Computed values

Formula, Symmetry, System, Theory, Remark, Result, experiment
Ir₅AgLa₁₂O₃₆, P1̄, -, r²SCAN, -, formation energy -2.38 eV per atom, -
Ni2Mn5O12, P2/m, -, r2SCAN+U, -, ρ_calc 4.74 g/cm³; formation energy with respect to competing phases 71 meV/atom, -
(112̄0) Sn₂Ni₃Mn surface, P3̄m1, -, r²SCAN, -, work function Φ 4.50 eV, -
(0 0 1) Pt₃W surface, C2/m, -, r²SCAN, -, surface energy γ 2.40 J/m^2, -
GaZrGe₂, Cmcm, -, r²SCAN, -, ρ_calc 6.96 g/cm³; formation energy with respect to competing phases 47 meV/atom; atomization energy per atom 4.51 eV per atom; DOS at the Fermi level 0.30 per eV per atom, -
Zn₃MgBa₂As₄, P4₂/mcm, -, HSE06, -, computed bandgap 0.57 eV, -
(0 1 0) Ta₃TiLiN₅ surface, Pmm2, -, r²SCAN, -, surface energy γ 2.38 J/m^2, -
CoBe₄CuO₆, P6₃/mmc, -, r2SCAN+U, -, computed bandgap 2.77 eV, -
PtScAs, F4̄3m, -, r²SCAN, -, total magnetic moment per atom 0.00 μ_B/atom, -
TaAgF₈, Pbcn, -, r2SCAN+rVV10, -, mean atomic volume 12.9 A^3/atom, -
K2TlIn3O6, C2/m, -, r²SCAN, -, bulk modulus B 103 GPa, -
Au₄Re₃Ta₆Ti₂Hf₄, Cmmm, -, GGA-PBEsol, -, ρ_calc 16.19 g/cm³; formation energy with respect to competing phases 86 meV/atom; DOS at the Fermi level 0.43 per eV per atom, -
ZnMgP₄, P2₁/c, -, r²SCAN, -, G-modulus 33 GPa; Young's modulus of elasticity 85 GPa, -
MnP-type SnPd, -, -, r²SCAN, -, formation energy -0.51 eV per atom, -
Hf₄Ta₂TlB₈Bi, Imm2, -, GGA-PBEsol, -, bulk modulus B 147 GPa, -
(1 0 1) SnNiSm surface, Pnma, -, r²SCAN, "on (101), nearest to Ni and Sm", r2SCAN final-state (FS) energy of CH₄ split into neighbouring adsorbates 0.03 eV, -
Al2Si2O7, C2/c, -, r²SCAN, -, ρ_calc 3.19 g/cm³; formation energy with respect to competing phases 8 meV/atom; atomization energy per atom 6.46 eV per atom, Al2Si2O7 (metakaolinite): density 2.6 g/cm³ (298 K)
GaRhTi₆, Pmna, pH: 2, "a Pourbaix diagram (r2SCAN, with tabulated energies of ions and oxides)", -, "Gibbs free energy relative to the stable Pourbaix phases at 0.5 V and pH 2 4.70 eV per atom; fraction of non-O, non-H atoms dissolved or released as gas at pH 2 and 0.5 V 12 %; PBR based on oxygen-containing solid products (pH 2, 0.5 V) 1.5", -
Ni3Al2Ge, P4/mmm, -, r²SCAN, -, total magnetic moment per atom 0.00 μ_B/atom, -
RuCoCaSi₂, I4̄m2, -, r²SCAN, -, computed bandgap 0.00 eV, -
AlAsO4, I41md, -, r2SCAN+rVV10, -, ρ_calc 5.15 g/cm³; formation energy with respect to competing phases 12 meV/atom; atomization energy per atom 5.26 eV per atom, "AlAsO4 (trigonal, P3121): density 3.359 g/cm³"
Li2GaAlO4, R-3m, -, "a calculation of effective masses (r2SCAN on HSE06's structure, without spin-orbit coupling)", -, conduction-band density of states effective mass 0.61 m_e; hole DOS mass 14.35 m_e; ⟨m_h*⟩ 2.37 m_e; smallest vertical gap to the next band up among states near the conduction band edge 1.81 eV; lightest principal electron mass 0.43 m_e; electron effective mass in the heaviest direction 1.43 m_e, -
Be₉Zn₃PoSe₁₁, P3m1, -, r2SCANh, -, formation energy -0.85 eV per atom, -
Sc₃₁BaS₃₂, P4mm, -, r²SCAN, -, mean atomic volume 18.1 A^3/atom, -
Cu₂ScY, Fm3̄m, -, r²SCAN, -, "transport spin polarisation P_t (negative for minority spin) 0.00 %; lowest plasma frequency ω_p along any direction 4.93 eV; ħω_p (largest principal component) 4.93 eV; ρ_0λ 11.4 10⁻¹⁶ Ω m²; resistivity × electron MFP, best axis 11.4 10⁻¹⁶ Ω m²; highest ρλ among the transport axes 11.4 10⁻¹⁶ Ω m²", -
(3 3 1) SnIrMg surface, F4̄3m, -, r²SCAN, -, surface energy γ 1.15 J/m^2, -
RbNb5O13, P2/c, -, r²SCAN, -, ρ_calc 4.81 g/cm³; formation energy with respect to competing phases 21 meV/atom; atomization energy per atom 6.53 eV per atom, -
(0 1 0) W₂La₅SrO₁₂Cl₅ surface, P1̄, -, r²SCAN, -, r²SCAN adsorption energy E_ads of molecularly adsorbed H₂ -0.10 eV, -
La6Pd3ZnSn2, Amm2, -, r²SCAN, -, total magnetic moment per atom 0.00 μ_B/atom, -
Sn₄TeSe₇, R3m, -, "the study of doping limits (r2SCAN+rVV10, against HSE06's band edges)", -, n-type doping limit below the CBM -1.19 eV, -
Ca₂TlLiO₄, I4/mmm, -, r2SCAN+rVV10, -, computed bandgap 1.10 eV, -
Ca₂RbCs₂F₇, I4/mmm, -, r2SCAN+rVV10, -, total magnetic moment per atom 0.00 μ_B/atom, -